Simulation summary

With PBE, we obtain for rhombohedral Sb (R-3m) a V/N of 32.4 Å³/atom. When it is measured, the volume is 30.21 Å³/atom (299 K, diffraction).

Calculations on NiPtCo₂Si₄ (Pm) with vdW-DF-C09 yield a V/N of 12.6 Å³/atom.

Calculations on NbP (I4₁md) ((001) plane strained biaxially by +2.25%, remaining dimensions unchanged) with PBE0 (remark: doubtful: the step to a band edge, which was taken from another method's bands, may not hold here) yield a theoretical Eg of 0.66 eV. Experiment gives unstrained NbP (non-centrosymmetric tetragonal, I41md) a band gap of 0 eV (metallic, no gap).

Calculations on hexagonal MoTe₂ with LDA yield a me* of 0.45 mₑ.

With PBEsol, we obtain for ZnMgO₂ (P3m1) ((0001) plane strained biaxially by -4.5%, remaining dimensions unchanged) a static dielectric constant of 6.5.

Calculations on Pb₂SSe (P-4m2) with PBEsol yield a heat of formation of -0.28 eV/atom.

Calculations on Cu₅Ni₂ (R-3m) (-2.4% equibiaxial strain in (0001)) with LDA yield a V/N of 10.3 Å³/atom.

With PBE+D3, we obtain for delafossite AlAuO₂ (R-3m) (pressure: 1.5 GPa) a theoretical Eg of 0.00 eV.

With PBE, we obtain for GeSi₃O₈ (C2) (-0.75% equibiaxial strain in (001)) a maximum first-shell bond length around germanium of 1.755 Å and a perpendicular strain ε⊥ along the (001) normal of -0.041 %.

Calculations on Au2BrF (I41md) with PBE+D3(BJ) (remark: without LO-TO splitting) yield a highest phonon wavenumber at q = 0 (without LO–TO splitting) of 381 cm⁻¹.

With PBE0@PBE, we obtain for SnCaO₃ (P4mm) a theoretical direct band gap of 5.060 eV.

Calculations on MoSeTe (P6₃mc) with PBE+D3(BJ) yield a heat of formation of -0.47 eV/atom.

With SevenNet-0 (machine-learned potential), we obtain for VTi₂Zr₂N₅ (R-3m) an incompressibility of 224 GPa.

With PBE, we obtain for a free-standing 2D crystal of WPCl (strained +1% along both in-plane axes) a theoretical direct band gap of 0.719 eV.

With LDA, we obtain for Si4C3Ge (Pm) (+2% biaxial strain in the (001) plane, other dimensions held) a N(E) within ~0.2 eV of EF of 0.116 states/eV per atom.

With LDA, we obtain for VTaSi₄ (P2) a shortest bond length from Si to its first coordination sphere of 2.436 Å and a maximum first-shell bond length around silicon of 3.211 Å.